compound  symmetry  case  observed  method  remark  computed band gap E_g [eV]
NdVO4  I4_1/amd  r²SCAN-relaxed geometry  optical gap 3.72 eV (at room temperature, by reflectance and optical absorption, on a single crystal)  DD-r2SCANH  4f levels left out  5.63
spinel MnFe2O4  Fd-3m  at the r2SCAN+U geometry  MnFe2O4 (Fd-3m): optical gap 1.5 eV (nanostructure, 6 nm, diffuse reflectance)  HSE06  -  1.63
Mg4Nb2O9  P-3c1  -  -  RPBE  -  3.64
rock salt SrS  Fm-3m  using the r2SCAN-rVV10 relaxed structure  band gap 4.1 eV  HSE06  -  3.45